RbGdZnO3 (rubidium gadolinium zinc oxide) [Cmcm, #63] by HSE06, on the structure from r2SCAN -> electronic dielectric constant 3.18
AsBePSn [Cc, #9] by r2SCANh -> electronic dielectric constant 10.01, lowest zone-center optical phonon frequency 95 cm^-1, frequency of the highest optical mode at the Γ point (LO–TO splitting included) 581 cm^-1
α-gallium(III) nitride by r2SCAN -> electronic dielectric constant 5.40; vs experiment: electronic permittivity 5.47 (wurtzite, 300 K)
Cd2SeTe3Zn2 [C2, #5] by HSEsol -> electronic dielectric constant 7.13, lowest zone-center optical phonon frequency 46 cm^-1, frequency of the highest optical mode at the Γ point (LO–TO splitting included) 221 cm^-1
CdAlBiTe [R3m] by HSE06 -> electronic dielectric constant 10.96, lowest zone-center optical phonon frequency 34 cm^-1, frequency of the highest optical mode at the Γ point (LO–TO splitting included) 313 cm^-1
GeHg3O4 [P1, #1] by r2SCANh -> electronic dielectric constant 4.32, lowest zone-center optical phonon frequency 27 cm^-1, frequency of the highest optical mode at the Γ point (LO–TO splitting included) 824 cm^-1
ScIn3S6 (scandium indium sulfide) [I41/amd, #141] by r2SCAN -> electronic dielectric constant 6.43, frequency of the lowest-lying optical mode 40 cm^-1, frequency of the highest optical mode at the Γ point (LO–TO splitting included) 373 cm^-1, maximum refractive index n over all polarization directions 2.54, mean Born effective charge Z* of indium 3.39 e
Ba2Ti3O8 (barium titanium oxide) [P4bm, #100] by r2SCAN -> electronic dielectric constant 3.56, lowest zone-center optical phonon frequency -42 cm^-1, frequency of the highest optical mode at the Γ point (LO–TO splitting included) 940 cm^-1
NaBC4N4 (sodium tetracyanidoborate) [Fd-3m, #227] by r2SCAN -> electronic dielectric constant 1.89, lowest zone-center optical phonon frequency -1 cm^-1, frequency of the highest optical mode at the Γ point (LO–TO splitting included) 2324 cm^-1
AsInTeZn [R3m, #160] by r2SCANh -> electronic dielectric constant 9.44, lowest zone-center optical phonon frequency 45 cm^-1, frequency of the highest optical mode at the Γ point (LO–TO splitting included) 243 cm^-1
γ-LiFeO2 [I41/amd] by HSE06, on the structure from r2SCAN+U -> electronic dielectric constant 5.06
ZnAlSbTe [Pmn21] by HSE06 -> electronic dielectric constant 8.66, lowest zone-center optical phonon frequency 53 cm^-1, frequency of the highest optical mode at the Γ point (LO–TO splitting included) 340 cm^-1
In2V2O7 (indium vanadium oxide) [Fd-3m, #227] by HSE06, on the structure from r2SCAN+U -> electronic dielectric constant 6.09
Rb2ThMo3O12 (rubidium thorium molybdenum oxide) [C2/c, #15] by r2SCANh -> electronic dielectric constant 3.21, lowest zone-center optical phonon frequency 43 cm^-1, frequency of the highest optical mode at the Γ point (LO–TO splitting included) 997 cm^-1
Cu2NiO5Si [C2/m, #12] by HSE06, on the structure from r2SCAN+U -> electronic dielectric constant 3.63
β-B2HfO5 by r2SCANh -> electronic dielectric constant 3.66, lowest zone-center optical phonon frequency 115 cm^-1, frequency of the highest optical mode at the Γ point (LO–TO splitting included) 1333 cm^-1
Sr3La4O9 (strontium lanthanum oxide) [Cc, #9] by HSE06 -> electronic dielectric constant 3.95, lowest zone-center optical phonon frequency 29 cm^-1, frequency of the highest optical mode at the Γ point (LO–TO splitting included) 550 cm^-1
ordered Mg0.25Zn0.75Te [I-42m, #121] by r2SCANh -> electronic dielectric constant 6.64, lowest zone-center optical phonon frequency 58 cm^-1, frequency of the highest optical mode at the Γ point (LO–TO splitting included) 275 cm^-1
Ag2S3 (silver sulfide) [Fdd2, #43] by HSEsol -> electronic dielectric constant 5.74, lowest zone-center optical phonon frequency 12 cm^-1, frequency of the highest optical mode at the Γ point (LO–TO splitting included) 489 cm^-1
Mg2Si [Fm-3m] by r2SCAN -> electronic dielectric constant 12.72, lowest zone-center optical phonon frequency 266 cm^-1, frequency of the highest optical mode at the Γ point (LO–TO splitting included) 355 cm^-1; vs experiment: electronic permittivity 13.3 (300 K, quoted from Madelung's handbook)
Ba2LaRuO6 [C2/m] by HSE06, on the structure from r2SCAN -> electronic dielectric constant 4.99
In2SnO5 [Cmcm] by r2SCANh -> electronic dielectric constant 3.68, lowest zone-center optical phonon frequency 90 cm^-1, frequency of the highest optical mode at the Γ point (LO–TO splitting included) 780 cm^-1
scheelite-type strontium tungsten oxide by r2SCANh -> electronic dielectric constant 3.24, lowest zone-center optical phonon frequency 76 cm^-1, frequency of the highest optical mode at the Γ point (LO–TO splitting included) 951 cm^-1
CSi7 [P-43m, #215] by HSE06 -> electronic dielectric constant 11.74, lowest zone-center optical phonon frequency 175 cm^-1, frequency of the highest optical mode at the Γ point (LO–TO splitting included) 635 cm^-1
Zn3BeTe4 [P-43m] by r2SCAN -> electronic dielectric constant 7.58
BaZr6O13 (barium zirconium oxide) [P-1, #2] by r2SCANh -> electronic dielectric constant 4.07, lowest zone-center optical phonon frequency 28 cm^-1, frequency of the highest optical mode at the Γ point (LO–TO splitting included) 807 cm^-1
Sr3Al2O6 [C2/c] by HSE06 -> electronic dielectric constant 3.02, lowest zone-center optical phonon frequency 74 cm^-1, frequency of the highest optical mode at the Γ point (LO–TO splitting included) 872 cm^-1
Sc2GeS4 [Pnma] by HSE06 -> electronic dielectric constant 7.65, lowest zone-center optical phonon frequency -30 cm^-1, frequency of the highest optical mode at the Γ point (LO–TO splitting included) 395 cm^-1
AlBBaO4 [Cm, #8] by HSE06 -> electronic dielectric constant 2.77, lowest zone-center optical phonon frequency 60 cm^-1, frequency of the highest optical mode at the Γ point (LO–TO splitting included) 1076 cm^-1
Ba2MgMoO6 [Fm-3m] by r2SCAN+U -> electronic dielectric constant 4.49, frequency of the lowest-lying optical mode 122 cm^-1, frequency of the highest optical mode at the Γ point (LO–TO splitting included) 781 cm^-1, maximum refractive index n over all polarization directions 2.12, maximum principal value of the molybdenum Born effective charge tensor 6.64 e
Ca5Ge3O11 [P-1, #2] by r2SCANh -> electronic dielectric constant 3.05, lowest zone-center optical phonon frequency 32 cm^-1, frequency of the highest optical mode at the Γ point (LO–TO splitting included) 865 cm^-1
Cs2LiGa3F12 [R-3m] by r2SCAN0 -> electronic dielectric constant 2.08, lowest zone-center optical phonon frequency 44 cm^-1, frequency of the highest optical mode at the Γ point (LO–TO splitting included) 658 cm^-1